1. CaPbZrTiO6 [Pm]: WC volume per atom 13.4 Å^3/atom
2. AlBAs2 [P-4m2]: WC (remark: doubtful: it includes the strain energy of another functional's geometry) E_mix (ref. BAs and AlAs, both F4̄3m) 218.7 meV per atom
3. Y₂TaNbO₈ [C2, No. 5], Nb(Y)⁰ center (site 2 of 2), 24-atom simulation cell: PBE (remark: doubtful) highest spin moment of any atom 1.307 Bohr magnetons
4. NaBiSe2 [I41/amd]: SevenNet-l3i5 (machine-learned potential) enthalpy of formation -0.71 eV atom⁻¹
5. MnZnS₂ [Cm, No. 8], V(Zn)⁰ center, vs. pure elements, 32 atoms/cell: AM05 (remark: doubtful: it includes the strain energy of another functional's geometry) E_form 2.76 eV
6. fcc Ni, (111) slab, 6.1 Å slab: EAM (force field) surface energy γ 1.44 J m⁻² [lab value: Ni (fcc, Fm-3m): mean surface energy 2.27 J/m² (value for 0 K)]
7. TiMoSi₄ [F222, No. 22], (110) slab, 4.0 Å slab: PBEsol D(E) averaged from about 0.2 eV below to about 0.2 eV above E_F 0.586 states/eV per atom
8. SrNbO3 [Pnma]: SevenNet-0 (machine-learned potential) volume per atom 13.6 Å^3/atom [lab value: volume 13.07 Å³/atom (diffraction)]
9. SnSi₂Ge₃ [P3m1, No. 156], (112̄0) slab, H-capped slab of thickness 4.0 Å: r2SCAN electron affinity χ 2.82 eV
10. Al2Cu, (101) film, about 10 Å thick, with Ir for the outermost Cu: PBE (remark: doubtful) D(E) averaged from about 0.2 eV below to about 0.2 eV above E_F 0.360 states/eV per atom
11. Pb₂SnSe₃ [P3̄m1, No. 164], (112̄0) slab, 4.3 Å slab: RPBE electron affinity χ 3.16 eV
12. Ga₂Al₂PAs₃ [R3m, No. 160], (112̄0) slab, 5.9 Å slab: LDA mean nearest-neighbour distance 2.383 Å, distance between the top and bottom atomic planes of the slab 4.452 Å, shortest interatomic distance 2.304 Å
13. Li2ClF [P4/mmm], (110) surface, 7.1 Å film: AM05 surface energy γ -0.04 J m⁻²
14. NiGe [Pmmn, No. 59], (010) slab, 10.1 Å slab: r2SCAN D(E) averaged from about 0.2 eV below to about 0.2 eV above E_F 0.391 states/eV per atom
15. Co₂Cu [P3̄m1, No. 164]: PBEsol compression modulus 199 GPa
16. NbAsP, (100)-cut slab, around 8 Å in thickness, indices relative to the ordered structure's axes, outermost As exchanged for Sb: r2SCAN calculated energy gap 0.00 eV
17. BiSbCr₂O₆ [R3, No. 146]: MACE-MPA-0 (machine-learned potential) compression modulus 141 GPa
18. BC8 Si, Oᵢ⁰ center, 32-atom simulation cell: HSE06 calculated gap between the highest occupied and lowest unoccupied levels 0.198 eV
19. Pb2SSe [P4mm]: vdW-DF-cx (remark: doubtful: the gap is so narrow that the bands may be crossed or inverted) calculated energy gap 0.14 eV [lab value: PbS0.5Se0.5 (alloy, Fm-3m): band gap 0.33 eV (300 K)]
20. ordered Hf₀.₅Zr₀.₅O₂ [P2₁/c, No. 14], (010) slab, 9.8 Å slab: PBEsol electron affinity χ 3.67 eV
21. TaV3O8 [C2/m]: r2SCAN D(E) averaged from about 0.4 eV below to about 0.4 eV above E_F 0.372 states/eV per atom, DOS spin polarization near E_F 99.98 %, highest spin moment of any atom 1.394 Bohr magnetons
22. EuTe [Fm3̄m, No. 225], (001) slab, 6.4 Å slab: MACE-MPA-0 (machine-learned potential) surface energy γ 0.33 J m⁻²
23. Cd₃SSeTe [P3m1, No. 156], V(Te)⁰ center (site 2 of 2), 36-atom simulation cell: r2SCAN mean radial shift ⟨Δr⟩ of the defect's first neighbours (negative if inward) -0.376 Å, maximum change in position of a host atom 0.698 Å
24. RbCu4S3 [P4/mmm]: PBE (remark: doubtful) D(E) averaged from about 0.4 eV below to about 0.4 eV above E_F 0.445 states/eV per atom
25. PdAgCuIn [P3m1, No. 156], (112̄0) slab, 6.1 Å slab: PBE (remark: doubtful) D(E) averaged from about 0.2 eV below to about 0.2 eV above E_F 0.384 states/eV per atom
26. AlGaCl6, Pb substituting for Ga in a sheet, 1 in 4: PBEsol a 6.103 Å, out-of-plane distance between the outermost atoms 2.903 Å, average distance from the dopant site to its 6 nearest neighbors 2.678 Å, per-atom area change ΔA/A_0 4.054 %
27. alpha-GeS, two-dimensional crystal, 3L: HSE06@PBE electron affinity χ 3.26 eV [lab value: GeS (Pnma): electron affinity 4.11 eV (photoemission ionisation energy minus band gap)]
28. GaBSb₂ [R3m, No. 160], Si(Sb) center (next to 3 B and 1 Ga), 1 out of 14: PBE D(E) averaged from about 0.4 eV below to about 0.4 eV above E_F 0.106 states/eV per atom
29. delafossite PdCoO₂ [R3̄m, No. 166], (112̄0) slab, 7.0 Å slab: PBEsol mean nearest-neighbour distance 1.879 Å, distance between the top and bottom atomic planes of the slab 5.588 Å, shortest interatomic distance 1.826 Å
30. Mg2ZnO3 [P-3m1], neutral Zn vacancy, 24-atom cell, from the pure elements: r2SCAN E_form 6.03 eV
31. ordered Mg₀.₅Zn₀.₅ [Amm2, No. 38]: PET-OMat-S (machine-learned potential) (remark: doubtful: it relaxed to a cell whose proportions differ from the given one's by over 8%) ΔH_mix from the P63/mmc end members Zn and Mg -46.46 meV per atom
32. Ti₆AlSiC₄ [P6̄m2, No. 187], O(C) center (site 1 of 2), 1 out of 16: MACE-MPA-0 (machine-learned potential) ΔE_sub -3.31 eV